Computed values

* monoclinic Ni2Ge3O8(100) surface (space group C2/m), film 9.4 angstroms in thickness: DFT (r2SCAN) largest spin moment on one atom 1.677 μB
* TiF3 (space group Pm-3m), Hf substituting for Ti, 1 in 8: DFT (r2SCAN) lattice constant a 3.962 Å, mean distance from the doped site to its 6 nearest neighbours 1.971 Å, change in volume per atom 3.938 %
* wolframite-type WMgO4, substitutional strontium impurity at the magnesium site (SrMg), 12.5% Sr doping: GW (G0W0@r2SCAN) computed widest gap near the Fermi level 5.439 eV, computed gap between filled and empty levels 5.439 eV [measured: undoped WMgO4 (wolframite, monoclinic, P2/c): band gap = 4.06 eV]
* tetragonal ordered Sc0.2In0.8N(100) surface (space group I4/m), film 3.6 angstroms in thickness: DFT (r2SCAN) mean distance to the nearest neighbour 2.156 Å, distance between the film's outermost nuclei 3.235 Å, shortest distance between two atoms 2.101 Å
* tetragonal Co2Ge (space group P4/nmm), neutral antisite cobalt on the germanium sublattice (CoGe), Co-rich case, periodic cell with 24 atoms: DFT-PBEsol formation energy 1.2 eV
* CaAuGa6 (space group P4/mmm), Li substituting for Au, 1 in 4: hybrid DFT (HSE06) substitution energy 0.7 eV
* Au4Si, film, in (110) orientation,, ≈8-Å-thick layer: HISS+SOC (remark: doubtful: this k-mesh is coarse for a metal) work function 4.4 eV
* tetragonal Mg2Ba3(101) surface (space group P4/mmm), film 16.8 angstroms in thickness: DFT (r2SCAN) mean distance to the nearest neighbour 3.741 Å, distance between the film's outermost nuclei 15.99 Å, shortest distance between two atoms 3.214 Å
* CaLaAgTe3 (space group P21/m), (110) surface, 7.7 Å film: MACE-MPA-0+D3(BJ) (machine-learned potential) surface energy 0.8 J/m²
* tetragonal Zn4PtY5(101) surface (space group P4/mmm), film 13.8 angstroms in thickness: DFT-PBEsol surface energy 1.4 J/m²
* RbBS3 (space group P21/c), (001) surface, 8.4 Å film: HISS electron affinity 1.8 eV
* triclinic MnS5F (space group P1), nanosheet, 2-layer stack: hybrid DFT (HSE06) computed band gap 0.0 eV
* Co2AlSi2 (space group P-3m1), Cd substituting for Al, 1 in 9: DFT-PBEsol substitution energy 2.4 eV
* HfTiCu (space group P4/nmm), (110) surface, 6.5 Å film: hybrid DFT (HSE06) computed band gap 0.0 eV
* BaMg6Au4 (space group P-6m2): r2SCAN+D4 density of states within about 0.4 eV of the Fermi level 0.465 states/eV per atom
* trigonal Cd2Mg2S3Se (space group P3m1), substitutional chlorine impurity at the sulfur site (ClS) (site 2 of 3), 1 out of 12: DFT (r2SCAN) lattice constant a 4.162 Å, lattice constant c 13.57 Å, mean distance from the doped site to its 4 nearest neighbours 2.739 Å, change in volume per atom 2.329 %
* ZrS2 (space group P21/m), (100) surface, 14.4 Å film: DFT-PBEsol surface energy 0.3 J/m²
* cubic CrMo2W (space group F-43m): MACE-MPA-0 (machine-learned potential) formation energy 0.1 eV per atom
* Ba2Y2AgAuTe6 (space group Amm2): PET-OMat-S (machine-learned potential) formation energy -1.3 eV per atom
* orthorhombic InAu3Y3Mg2 (space group Amm2): PET-OMat-S (machine-learned potential) lowest optical phonon at the zone centre (negative if imaginary) 62.21 cm⁻¹
* NbS3-I (space group P-1), substitutional lead impurity at the niobium site (PbNb) (site 1 of 2), 1 out of 8: rVV10 density of states within about 0.4 eV of the Fermi level 0.243 states/eV per atom
* NiBi2PtO6 (space group R3), neutral H interstitial, 30-atom cell: hybrid DFT (HSE06) computed widest gap near the Fermi level 1.593 eV, computed gap between filled and empty levels 1.593 eV, net spin moment of the cell 5 μB, largest spin moment on one atom 1.728 μB
* Mn2HfWO8 (space group Cmmm), (010) surface, 10.5 Å film: r2SCAN+rVV10 (remark: not the ground state) largest spin moment on one atom 3.469 μB
* trigonal Co3RhIr2(11-20) surface (space group P3m1), film 3.9 angstroms in thickness: DFT (r2SCAN) (remark: doubtful) work function 4.6 eV